DFT-PBEsol run on indium bismuthide (InBi) (P4/nmm), (100) slab, slab thickness = 12.4 Å finished: workfunction = 4.1 eV
DFT (LDA) run on PdPb2 (I4/mcm), (101) slab, slab thickness = 11.3 Å finished: workfunction = 4.1 eV
r2SCAN+rVV10 run on FeTi2S4 (C2/m), (001) surface, 15.0 Å film (remark: doubtful) finished: workfunction = 5.1 eV
revPBE run on nickel monoboride (NiB), (001)-oriented slab, thickness of about 9 Å, with substitution of the outermost B by C finished: workfunction = 5.1 eV
DFT (LDA) run on NbSnS2Se2 (P2/m), 2D form, 2 ML finished: workfunction = 5.8 eV
DFT-PBEsol run on CoNiCu (Imm2), (010) slab, slab thickness = 9.0 Å finished: workfunction = 4.9 eV
rev-vdW-DF2 run on ZrTiNbN3 (Imm2), (010) slab, slab thickness = 4.4 Å finished: workfunction = 3.0 eV
DFT-r2SCAN run on Ag2PdSn (Pmmn), (100) surface, 9.4 Å film finished: workfunction = 4.6 eV
DFT-PBEsol run on InGa2PSb2 (I-4m2), (100) slab, slab thickness = 6.4 Å (remark: doubtful) finished: workfunction = 4.7 eV
DFT-PBEsol run on CoNiSi2 (Pmc2_1), (010) slab, slab thickness = 11.6 Å finished: workfunction = 4.2 eV
PBEsol+D3(BJ) run on GaSbTe3 (R3m), 2D form, 1-layer (remark: doubtful) finished: workfunction = 4.8 eV
DFT-r2SCAN run on gold dioxide (AuO2) (I4_1/amd), (001) slab, slab thickness = 9.5 Å finished: workfunction = 6.7 eV
DFT (LDA) run on LaCoSi (P4/nmm), (100) slab, slab thickness = 10.1 Å finished: workfunction = 3.2 eV [measured: LaCoSi (P4/nmm): work function = 2.7 eV]
DFT-r2SCAN run on orthorhombic palladium monosilicide, (100) slab, slab thickness = 5.5 Å finished: workfunction = 5.0 eV
DFT (LDA) run on AgCuSn (I4/mmm), (001) slab, slab thickness = 6.3 Å finished: workfunction = 4.5 eV
PW91 run on NiCu5, (010)-oriented slab, with a thickness of about 11 Å finished: workfunction = 4.7 eV
DFT (LDA) run on orthorhombic platinum silicide (Pnma), (010) slab, slab thickness = 3.6 Å finished: workfunction = 5.2 eV [measured: PtSi (Pnma): work function = 4.97 eV]
PBE+rVV10L run on CaNiZnP2 (I-4m2), (100) slab, slab thickness = 3.9 Å finished: workfunction = 4.4 eV
PBE+D3(BJ) run on magnesium (Mg), (10-11)-oriented slab, thickness of about 11 Å, with substitution of the outermost Mg by Zn finished: workfunction = 3.8 eV
DFT-PBEsol run on gallium bismuthide (GaBi) (P4/nmm), (100) slab, slab thickness = 7.0 Å finished: workfunction = 4.1 eV
PBEsol+D3 run on SnHgSeTe (R3m), 2D form, 4 ML (remark: doubtful) finished: workfunction = 4.6 eV
DFT-PBEsol run on MoCrSi2 (P21), (001) surface, 14.1 Å film (remark: doubtful) finished: workfunction = 4.1 eV
PBE+rVV10L run on B2CTe (P3m1), 2D form, 1-layer (remark: doubtful) finished: workfunction = 3.1 eV
DFT (LDA) run on alpha-titanium monoxide (C2/m), (010) slab, slab thickness = 6.1 Å finished: workfunction = 3.1 eV [measured: TiO (phase not stated): work function = 4.7 eV (photoemission spectroscopy)]